First-principles data

At the DFT (PBEsol) level, GaNb6Pt (I4/mmm) shows a formation energy from the elements of -0.3 eV per atom.

According to AM05, Ag2CaGeSn (Cmcm) has a DOS within ~0.4 eV of EF of 0.353 states/eV per atom.

According to DFT (PBEsol), CNTa2 (110) (Cmc2_1) (4.1 Å slab) has a DOS within ~0.2 eV of EF of 0.725 states/eV per atom.

According to PBEsol+SOC, the (11-20) surface of NdTlSe2 (R-3m) (4.2 Å film) (remark: not the ground state) has a DOS within ~0.2 eV of EF of 1.631 states/eV per atom, a largest atomic spin magnetic moment of 2.934 Bohr magnetons and a highest atom-resolved orbital moment mL in absolute value of 1.944 Bohr magnetons.

According to DFT (r2SCAN), AgCu4 (110) (P4/nmm) (7.6 Å slab) has a calculated bandgap energy of 0.0 eV.

According to hybrid DFT (HSE06), AsCoHf (001) (Pnma) (10.7 Å slab) has a calculated bandgap energy of 0.0 eV.

According to hybrid DFT (HSE06), a neutral Pd vacancy in 1T-PdSe2 (P-3m1) (27-atom cell, Se-rich) (remark: doubtful: it includes the strain energy of another functional's geometry) has a defect formation energy of 2.1 eV.

According to hybrid DFT (HSE06), Ge4MoTaTi4Zr2 (I4mm) has a calculated bandgap energy of 0.0 eV.

According to DFT (r2SCAN), Ba6GaGeIn4Mg6 (P-62m) (remark: doubtful: it relaxed to a cell whose proportions differ from the given one's by over 8%) has a formation energy from the elements of -0.3 eV per atom.

According to rMS-RPBEl, a Sn-on-Sb substitution in chromium antimony triselenide (Pnma) (1-in-8 replacement) (remark: doubtful: it includes the strain energy of another functional's geometry) has a substitution energy E_sub of 0.0 eV.

According to SevenNet-0 (machine-learned potential), SbTaTi2 (P4/mmm) has a K0 of 124 GPa.

At the PET-OMat-S (machine-learned potential) level, a neutral Co vacancy (14-fold site) in Ti4Co3Pd (R-3m) (32-atom cell, from the pure elements) shows a defect formation energy of 1.1 eV.

At the DFT (PBEsol) level, a neutral vacancy on the Al sublattice in AlBN2 (P-4m2) (32-atom supercell, elemental reference states) (remark: doubtful) shows a defect formation energy of 7.3 eV.

At the hybrid DFT (HSE06) level, CKNSe (010) (P2_1/c) (7.5 Å slab) shows an E_vac − E_VBM of 6.1 eV.

According to hybrid DFT (HSE06), O4TaTi (P2/c) (remark: doubtful: it includes the strain energy of another functional's geometry) has a formation energy from the elements of -3.0 eV per atom.

At the DFT (PBEsol) level, Ba2NiRh (11-20) (R3m) (8.5 Å slab) shows a DOS within ~0.2 eV of EF of 1.103 states/eV per atom, a spin polarisation in the vicinity of the Fermi level of -2.71 % and a largest atomic spin magnetic moment of 0.028 Bohr magnetons.

At the DFT (PBEsol) level, the (010) surface of YC (C2/m) (7.0 Å film) shows an E_vac − EF of 3.2 eV.

At the DFT (r2SCAN) level, a Cd-on-Au substitution in A15 AuTi3 (1-in-16 replacement) shows an a of 5.090 Å, an average nearest-neighbor distance at the 12-coordinate dopant site of 2.886 Å and a change in average atomic volume of 0.407 %.

According to PBEsol+U, cubic double perovskite strontium nickel molybdate has a largest atomic spin magnetic moment of 1.774 Bohr magnetons. As measured, Sr2NiMoO6 (I4/m) has an ordered moment of 1.92 μB (for Ni, 2 K, neutron powder diffraction).

According to hybrid DFT (HSE06), a (110) film of MgSc3Ir2 (about 9 Å thick (on the ordered crystal's own axes)) has a calculated bandgap energy of 0.0 eV.

At the r2SCAN+rVV10 level, a neutral Y-on-Zn antisite in IrYZn4 (F-43m) (24-atom supercell, elemental reference states) shows a defect formation energy of 3.6 eV.

According to DFT (r2SCAN), a P-on-O substitution (3-fold site) in dizinc stannate (Cmmm) (1-in-16 replacement) has a substitution energy E_sub of 4.9 eV.

According to DFT (PBEsol), Al5Ni2TaTi2 (101) (P4/mbm) (7.1 Å slab) has a DOS within ~0.2 eV of EF of 0.851 states/eV per atom.

At the r2SCAN+SOC level, NbV2W9 (Immm) shows a formation energy from the elements of -0.1 eV per atom.

According to DFT (LDA), a Hf-on-Ta substitution in potassium metatantalate (C2/m) (1-in-6 replacement) (remark: doubtful: it includes the strain energy of another functional's geometry) has a substitution energy E_sub of 1.0 eV.

According to optB88-vdW, a Pb-on-Tl substitution in F6NaRb2Tl (Fm-3m) (1-in-4 replacement) has a total spin moment per cell of 1 Bohr magnetons and a largest atomic spin magnetic moment of 0.304 Bohr magnetons.

At the MEAM (force field) level, CuNi3 (R-3m) shows a mean atomic volume of 11 Å³/atom.

At the DFT (PBEsol) level, a Ge-on-In substitution in AuInMg2 (P4/mmm) (1-in-8 replacement) (remark: doubtful) shows a substitution energy E_sub of 0.1 eV.

At the DFT (r2SCAN) level, a Re-on-Ni substitution in In3Ni2 (P-3m1) (1-in-12 replacement) shows a DOS within ~0.4 eV of EF of 0.407 states/eV per atom.

According to hybrid DFT (HSE06), N substituting for O (site 4 of 7) in SrHgAs2O7 (P-1) (1 in 28) has a calculated largest eigenvalue gap in the neighborhood of the Fermi level of 2.780 eV, a calculated E_gap (HOMO-LUMO) of 2.780 eV, a total spin moment per cell of 1 Bohr magnetons and a largest atomic spin magnetic moment of 0.635 Bohr magnetons.

At the TM level, a neutral Ni-on-Si antisite in orthorhombic NiSiTi (supercell of 24 atoms) shows a DOS within ~0.4 eV of EF of 0.689 states/eV per atom.

According to hybrid DFT (HSE06), Au3Rh2Y3 (10-10) (P-62m) (12.3 Å slab) (remark: doubtful: it includes the strain energy of another functional's geometry) has a surface energy σ of 1.5 J/m^2.